Computed values

compound	symmetry	system	expt.	functional	remark	result
MgCN$_2$	No. 194	+1.5% shear strain between [1-100] and [11-20]	-	DFT-r2SCAN	-	total energy per atom referenced to zero strain 0.425 meV per atom; σ$_{shear}$ 0.833 GPa
SiGe$_3$S$_4$Se$_4$	No. 1	-	-	SCAN	doubtful: it includes the strain energy of another functional's geometry	formation energy from the elements -0.40 eV per atom
Ni$_2$W	No. 71	-	-	vdW-DF-cx	without LO-TO splitting	highest Γ-point phonon frequency 273 cm-1
Hg$_3$BeS$_4$	No. 215	-	-	DFT-PBEsol	-	atomic volume 22.1 Å³ per atom
IrW$_2$Ta$_2$	No. 139	-	-	DFT-PBEsol	-	bulk elastic modulus 286 GPa
Sc2In2AlN5	R3m	-	-	DFT-PBEsol	-	formation energy from the elements -0.94 eV per atom
Al$_3$CuRu$_2$	No. 65	-	-	DFT-r2SCAN	-	ρ(300 K) 14.4 μΩ-cm
LaY3Pd4O10	Pm	-	-	DFT-PBEsol	-	electron effective mass m* 1.32 m0
SnNbS$_2$Se$_2$	No. 164	-1.2% biaxial strain in the (0001) plane	-	SG4	-	theoretical band gap E$_g$ 0.00 eV
RuTi$_2$Zr	No. 123	-	-	rev-vdW-DF2	-	atomic volume 16.9 Å³ per atom
Al$_3$PtMg$_3$Ge$_2$	No. 189	-	-	DFT-PBEsol	-	formation energy from the elements -0.47 eV per atom
Be$_2$Si$_2$P$_3$Sb	No. 5	on the lattice of Be2Si2P3As	-	DFT-PBEsol	-	theoretical minimum direct band gap 0.546 eV
CrAuO$_2$	No. 63	-	-	DFT-r2SCAN	-	electron effective mass m* 0.85 m0
TiTa$_5$CN$_5$	No. 156	-	-	DFT-PBEsol	-	bulk elastic modulus 334 GPa
PtIrMoTa	No. 47	-	-	optB88-vdW	-	atomic volume 15.7 Å³ per atom
CuPt$_2$	No. 15	-	-	OFR2	-	theoretical band gap E$_g$ 0.00 eV
MoTi$_2$Si	No. 40	-	-	DFT-HSE06	-	atomic volume 14.9 Å³ per atom
MnCrNb$_2$	No. 225	-	-	HSEsol	-	avg. Fermi velocity v$_F$ 4.963 10⁵ m/s
LiNCO	No. 148	-	-	vdW-DF3-opt1	-	atomic volume 12.8 Å³ per atom
LiNa$_3$H$_4$Se$_4$	No. 1	-	-	PBEsol+D3	-	hole effective mass (harmonic mean over directions) 1.046 m0
SrIn2Se4	I422	-	-	DFT-PBEsol	-	lowest Γ-point phonon frequency excluding acoustic modes (imaginary reported as negative) 42.86 cm-1; direction-averaged optical dielectric constant 7.369; zero-frequency electronic refractive index (directional average) 2.715; linear birefringence (e-ray index minus o-ray index) 0.439
Ti$_2$HfN$_2$	No. 12	-	-	DFT-PBEsol	-	DOS near E$_F$ (about ±0.4 eV) 0.385 states/eV per atom
BiPO$_4$	No. 63	-	-	DFT-r2SCAN	-	longest O–X distance (X = first-shell neighbor) 1.553 Å
WZ InP	-	+1.5% uniaxial strain along [1-100]	unstrained InP (F-43m): volume = 25.27 Å³/atom (diffraction)	WC	-	atomic volume 25.5 Å³ per atom